With DFT (PBEsol), we obtain for Al$_{2}$FeLa$_{3}$O$_{9}$ (P4/mmm, No. 123) (at p = 12 GPa) an electronic density of states near the Fermi level (within about 0.4 eV) of 0.173 states/eV per atom and a spin polarization near the Fermi level of -60.77 %.

Calculations on VTa$_{3}$S$_{10}$ (P4mm, No. 99) with DFT (PBE) yield an electronic density of states near the Fermi level (within about 0.4 eV) of 0.467 states/eV per atom, a spin polarization near the Fermi level of 22.16 % and a maximum atom-resolved spin moment of 0.878 Bohr magnetons.

Calculations on Fe$_{2}$Cr (Fmmm, No. 69) ((001) biaxial strain, ε$_{∥}$ = +1%, ε$_{⊥}$ = 0) with DFT (PBEsol) yield an electronic density of states near the Fermi level (within about 0.4 eV) of 0.988 states/eV per atom, a maximum atom-resolved spin moment of 2.027 Bohr magnetons, a strain energy of 3.760 meV atom⁻¹ and a half-trace of the in-plane stress tensor (compression negative) of 5.480 GPa.

Calculations on TaNbC (P3m1) (P3m1 order with 50% unlike pairs) with DFT (PBE) yield an electronic density of states near the Fermi level (within about 0.4 eV) of 0.375 states/eV per atom and a total energy minus that of the P3m1 configuration in which 40% of pairs are unlike of -0.995 meV atom⁻¹.

With WC, we obtain for Be5Fe2Al4 (C2/m) an electronic density of states near the Fermi level (within about 0.4 eV) of 0.376 states/eV per atom.

With DFT (PBEsol), we obtain for HfWCr$_{2}$N$_{4}$ (P3m1, No. 156) (remark: doubtful) an electronic density of states near the Fermi level (within about 0.4 eV) of 0.529 states/eV per atom.

Calculations on ordered NbMoS$_{0.5}$Se$_{3.5}$ (P3m1, No. 156) (+1% (0001) biaxial strain) with GFN1-xTB (tight binding) yield an electronic density of states near the Fermi level (within about 0.4 eV) of 0.516 states/eV per atom, a strain energy of 1.662 meV atom⁻¹ and a half-trace of the in-plane stress tensor (compression negative) of 1.326 GPa.

With GFN1-xTB (tight binding), we obtain for W$_{3}$NbSe$_{8}$ (Pmm2, No. 25) (-2% strain applied along the [100] axis) an electronic density of states near the Fermi level (within about 0.4 eV) of 0.306 states/eV per atom, a strain energy of 3.541 meV atom⁻¹ and a σ (uniaxial, tension positive) of -3.137 GPa.

Calculations on fct PtCo (collinear AFM, moments changing sign from one (001) plane to the next) with DFT-LDA yield an electronic density of states near the Fermi level (within about 0.4 eV) of 1.445 states/eV per atom and a maximum atom-resolved spin moment of 1.711 Bohr magnetons. In the lab, PtCo (P4/mmm) shows an ordered moment of 1.7 μB (for Co, on a powder).

Calculations on WTa$_{3}$Si$_{2}$ (C2, No. 5) (shear strain of +1.2% between the [001] and [010] directions) with DFT (PBE) yield an electronic density of states near the Fermi level (within about 0.4 eV) of 0.636 states/eV per atom, a strain energy of 0.797 meV atom⁻¹ and a shear stress σ$_{s}$ of 1.369 GPa.

With DFT-LDA, we obtain for W2GeSi3 (I41md) (+2% uniaxial strain along [001], other dimensions held) an electronic density of states near the Fermi level (within about 0.4 eV) of 0.182 states/eV per atom, a strain energy of 8.238 meV atom⁻¹ and a σ (uniaxial, tension positive) of 9.462 GPa.

Calculations on Ti$_{3}$WO$_{8}$ (Cm, No. 8) (-0.8% (001) biaxial strain) with DFT (PBEsol) yield an electronic density of states near the Fermi level (within about 0.4 eV) of 0.222 states/eV per atom, a strain energy of 1.650 meV atom⁻¹ and a half-trace of the in-plane stress tensor (compression negative) of -2.795 GPa.

With DFT-LDA, we obtain for WMoGeSi3 (P4mm) (+3.6% biaxial strain in the (001) plane, other dimensions held) an electronic density of states near the Fermi level (within about 0.4 eV) of 0.146 states/eV per atom, a strain energy of 54.13 meV atom⁻¹ and a half-trace of the in-plane stress tensor (compression negative) of 16.38 GPa.

With rev-vdW-DF2, we obtain for Fe$_{3}$MgSe$_{4}$ (P-4m2, No. 115) (moments aligned ferromagnetically) an electronic density of states near the Fermi level (within about 0.4 eV) of 0.887 states/eV per atom, a spin polarization near the Fermi level of -34.64 % and a maximum atom-resolved spin moment of 3.079 Bohr magnetons.

Calculations on cubic VPbO$_{3}$ (Pm-3m, No. 221) (moments aligned ferromagnetically) with WC yield an electronic density of states near the Fermi level (within about 0.4 eV) of 0.381 states/eV per atom, a spin polarization near the Fermi level of 28.46 % and a maximum atom-resolved spin moment of 0.502 Bohr magnetons.

Calculations on KCoF3 (P4/mmm) (at 4.5 GPa) with DFT-LDA yield an electronic density of states near the Fermi level (within about 0.4 eV) of 0.704 states/eV per atom and a maximum atom-resolved spin moment of 2.549 Bohr magnetons. Experiment gives KCoF3 (P4/mmm) at ambient pressure an ordered moment of 3.33 μB (powder, for Co, neutron diffraction).